## AlBeInS4 (space group #82)
GGA-PBEsol results
elastic tensor component C44: 40.69 GPa
highest zone-center phonon frequency of the computed cell: 544.4 cm-1
polycrystalline Poisson's ratio ν (Hill average): 0.265
longitudinal wave velocity of the polycrystalline aggregate: 5.258 km/s
shear sound speed (polycrystalline): 2.974 km/s
Debye temperature from elastic constants: 359.9 K

## C4HfTi4 (space group #87)
GFN1-xTB (tight binding) results
elastic tensor component C44: 99.36 GPa
polycrystalline Poisson's ratio ν (Hill average): 0.290
longitudinal wave velocity of the polycrystalline aggregate: 6.928 km/s
shear sound speed (polycrystalline): 3.765 km/s
Debye temperature from elastic constants: 555.9 K

## AlCaCuY (space group #216)
GGA-PBEsol results
elastic tensor component C44: 43.29 GPa
direction-averaged ω_p: 4.548 eV
directionally averaged resistivity–mean free path product: 12.35 10⁻¹⁶ Ω m²
polycrystalline Poisson's ratio ν (Hill average): 0.291
longitudinal wave velocity of the polycrystalline aggregate: 4.782 km/s
shear sound speed (polycrystalline): 2.598 km/s

## Cd3S2Te4Zn3 (space group #156)
Stillinger-Weber (force field) results
elastic tensor component C44: 23.39 GPa
polycrystalline Poisson's ratio ν (Hill average): 0.309
longitudinal wave velocity of the polycrystalline aggregate: 3.969 km/s
shear sound speed (polycrystalline): 2.086 km/s
Debye temperature from elastic constants: 229.2 K

## BaPtZnGa2 (space group I-4m2)
PET-MAD-S 1.6 (machine-learned potential) results
elastic tensor component C44: 19.48 GPa
polycrystalline Poisson's ratio ν (Hill average): 0.322
longitudinal wave velocity of the polycrystalline aggregate: 2.973 km/s
shear sound speed (polycrystalline): 1.522 km/s
Debye temperature from elastic constants: 182.0 K

## Al9CuRh2 (space group #164)
PET-OMat-S (machine-learned potential) results
elastic tensor component C44: 42.87 GPa
polycrystalline Poisson's ratio ν (Hill average): 0.356
longitudinal wave velocity of the polycrystalline aggregate: 5.801 km/s
shear sound speed (polycrystalline): 2.745 km/s
Debye temperature from elastic constants: 375.5 K

## In4GaAsSb4 (space group R3m)
PET-OMat-S (machine-learned potential) results
elastic tensor component C44: 16.31 GPa
polycrystalline Poisson's ratio ν (Hill average): 0.291
Vickers hardness H_V from an empirical formula: 2.848 GPa
longitudinal wave velocity of the polycrystalline aggregate: 3.461 km/s
shear sound speed (polycrystalline): 1.878 km/s
Debye temperature from elastic constants: 192.8 K

## NbAu (space group P4/nmm)
HSE results
elastic tensor component C44: 49.80 GPa

## BaSr2InO (space group P4/mmm)
SevenNet-0 (machine-learned potential) results
elastic tensor component C44: 21.86 GPa
polycrystalline Poisson's ratio ν (Hill average): 0.302
longitudinal wave velocity of the polycrystalline aggregate: 3.908 km/s
shear sound speed (polycrystalline): 2.079 km/s
Debye temperature from elastic constants: 222.2 K

## AuCu2Ir (space group #160)
PET-OMat-S (machine-learned potential) results
elastic tensor component C44: 45.70 GPa
polycrystalline Poisson's ratio ν (Hill average): 0.348
longitudinal wave velocity of the polycrystalline aggregate: 4.191 km/s
shear sound speed (polycrystalline): 2.025 km/s
Debye temperature from elastic constants: 279.6 K

## Hg4Se5Zn (space group #82)
GGA-PBEsol results
elastic tensor component C44: 24.68 GPa
polycrystalline Poisson's ratio ν (Hill average): 0.361
longitudinal wave velocity of the polycrystalline aggregate: 3.147 km/s
shear sound speed (polycrystalline): 1.469 km/s
Debye temperature from elastic constants: 163.4 K

## Ga7PAs5Sb (space group R3m)
GGA-PBEsol results
elastic tensor component C44: 36.47 GPa
polycrystalline Poisson's ratio ν (Hill average): 0.251
Vickers hardness H_V from an empirical formula: 6.047 GPa
longitudinal wave velocity of the polycrystalline aggregate: 4.807 km/s
shear sound speed (polycrystalline): 2.771 km/s
Debye temperature from elastic constants: 321.7 K

## InLa2N4Sc (space group #123)
GGA-PBEsol results
elastic tensor component C44: 83.80 GPa
polycrystalline Poisson's ratio ν (Hill average): 0.289
longitudinal wave velocity of the polycrystalline aggregate: 5.965 km/s
shear sound speed (polycrystalline): 3.250 km/s
Debye temperature from elastic constants: 433.6 K

## Cd2HgSTe2 (space group #156)
PET-OMat-S (machine-learned potential) results
elastic tensor component C44: 12.71 GPa
polycrystalline Poisson's ratio ν (Hill average): 0.334
longitudinal wave velocity of the polycrystalline aggregate: 3.075 km/s
shear sound speed (polycrystalline): 1.534 km/s
Debye temperature from elastic constants: 159.8 K

## F2S2Sr2Zn (space group #115)
SevenNet-l3i5 (machine-learned potential) results
elastic tensor component C44: 33.32 GPa
polycrystalline Poisson's ratio ν (Hill average): 0.280
longitudinal wave velocity of the polycrystalline aggregate: 4.955 km/s
shear sound speed (polycrystalline): 2.740 km/s
Debye temperature from elastic constants: 337.2 K

## stannite-type Cu2GeHgTe4
PET-OMat-S+D3(BJ) (machine-learned potential) results
elastic tensor component C44: 25.82 GPa
polycrystalline Poisson's ratio ν (Hill average): 0.347
longitudinal wave velocity of the polycrystalline aggregate: 3.373 km/s
shear sound speed (polycrystalline): 1.633 km/s
Debye temperature from elastic constants: 179.5 K

## N2V3 (space group #167)
MACE-MPA-0 (machine-learned potential) results
elastic tensor component C44: 132.8 GPa
polycrystalline Poisson's ratio ν (Hill average): 0.321
longitudinal wave velocity of the polycrystalline aggregate: 8.011 km/s
shear sound speed (polycrystalline): 4.112 km/s
Debye temperature from elastic constants: 642.2 K

## AlPt6Ti (space group #123)
EAM (force field) results
elastic tensor component C44: 68.88 GPa
polycrystalline Poisson's ratio ν (Hill average): 0.393
longitudinal wave velocity of the polycrystalline aggregate: 4.243 km/s
shear sound speed (polycrystalline): 1.785 km/s
Debye temperature from elastic constants: 242.4 K

## SrLi2PtPb (space group I4mm)
MACE-MPA-0 (machine-learned potential) results
elastic tensor component C44: 21.30 GPa
polycrystalline Poisson's ratio ν (Hill average): 0.286
longitudinal wave velocity of the polycrystalline aggregate: 2.827 km/s
shear sound speed (polycrystalline): 1.546 km/s
Debye temperature from elastic constants: 178.8 K

## YCd2SbO6 (space group R3)
SevenNet-0 (machine-learned potential) results
elastic tensor component C44: 63.39 GPa
polycrystalline Poisson's ratio ν (Hill average): 0.321
longitudinal wave velocity of the polycrystalline aggregate: 5.869 km/s
shear sound speed (polycrystalline): 3.011 km/s
Debye temperature from elastic constants: 419.7 K

## silver tetraiodomercurate (Ag2HgI4) (space group #111)
PET-OMAD-S (machine-learned potential) results
elastic tensor component C44: 8.64 GPa
polycrystalline Poisson's ratio ν (Hill average): 0.330
longitudinal wave velocity of the polycrystalline aggregate: 1.803 km/s
shear sound speed (polycrystalline): 0.907 km/s
Debye temperature from elastic constants: 91.35 K
experiment: Ag2HgI4 (I-4): Debye temperature 82 K (from elastic constants, longitudinal and transverse sound velocities)

## CoCuSn4 (space group #123)
PET-OMat-S (machine-learned potential) results
elastic tensor component C44: 19.50 GPa
polycrystalline Poisson's ratio ν (Hill average): 0.333
longitudinal wave velocity of the polycrystalline aggregate: 3.473 km/s
shear sound speed (polycrystalline): 1.740 km/s
Debye temperature from elastic constants: 209.8 K

## SrCu2Ge (space group R-3m)
MACE-MPA-0 (machine-learned potential) results
elastic tensor component C44: 12.45 GPa
polycrystalline Poisson's ratio ν (Hill average): 0.255
longitudinal wave velocity of the polycrystalline aggregate: 3.756 km/s
shear sound speed (polycrystalline): 2.154 km/s
Debye temperature from elastic constants: 257.9 K

## Cd2MgTe4Zn (space group #160)
SevenNet-l3i5+D3(BJ) (machine-learned potential) results
elastic tensor component C44: 10.79 GPa
polycrystalline Poisson's ratio ν (Hill average): 0.360
longitudinal wave velocity of the polycrystalline aggregate: 3.291 km/s
shear sound speed (polycrystalline): 1.541 km/s
Debye temperature from elastic constants: 161.6 K

## MgYCu3Ag (space group R3m)
PET-OMAD-S (machine-learned potential) results
elastic tensor component C44: 39.52 GPa
polycrystalline Poisson's ratio ν (Hill average): 0.303
longitudinal wave velocity of the polycrystalline aggregate: 4.624 km/s
shear sound speed (polycrystalline): 2.458 km/s
Debye temperature from elastic constants: 323.4 K

## AgCu (space group #141)
LDA results
elastic tensor component C44: 65.00 GPa

## AsK2Na (space group #216)
GGA-PBEsol results
elastic tensor component C44: 8.65 GPa
polycrystalline Poisson's ratio ν (Hill average): 0.321
longitudinal wave velocity of the polycrystalline aggregate: 3.348 km/s
shear sound speed (polycrystalline): 1.718 km/s
Debye temperature from elastic constants: 187.9 K

## AlHg2LiSe4 (space group #82)
PET-MAD-S 1.6+D3(BJ) (machine-learned potential) results
elastic tensor component C44: 21.13 GPa
polycrystalline Poisson's ratio ν (Hill average): 0.339
longitudinal wave velocity of the polycrystalline aggregate: 3.287 km/s
shear sound speed (polycrystalline): 1.623 km/s
Debye temperature from elastic constants: 184.1 K

## RuRh2Pt (space group I4/mmm)
MACE-MPA-0 (machine-learned potential) results
elastic tensor component C44: 190.2 GPa
polycrystalline Poisson's ratio ν (Hill average): 0.280
longitudinal wave velocity of the polycrystalline aggregate: 5.876 km/s
shear sound speed (polycrystalline): 3.248 km/s
Debye temperature from elastic constants: 443.2 K

## Au3V (space group #129)
MACE-MPA-0 (machine-learned potential) results
remark: doubtful: it relaxed to a cell whose proportions differ from the given one's by over 8%
elastic tensor component C44: 55.70 GPa
polycrystalline Poisson's ratio ν (Hill average): 0.421

## FeRh4 (space group #87)
PET-OMat-S (machine-learned potential) results
remark: not the ground state
elastic tensor component C44: 193.3 GPa
highest zone-center phonon frequency of the computed cell: 230.1 cm-1
polycrystalline Poisson's ratio ν (Hill average): 0.200
longitudinal wave velocity of the polycrystalline aggregate: 5.894 km/s
shear sound speed (polycrystalline): 3.611 km/s
Debye temperature from elastic constants: 500.5 K

## CsPb2F5 (space group I4/mmm)
WC results
elastic tensor component C44: -32.21 GPa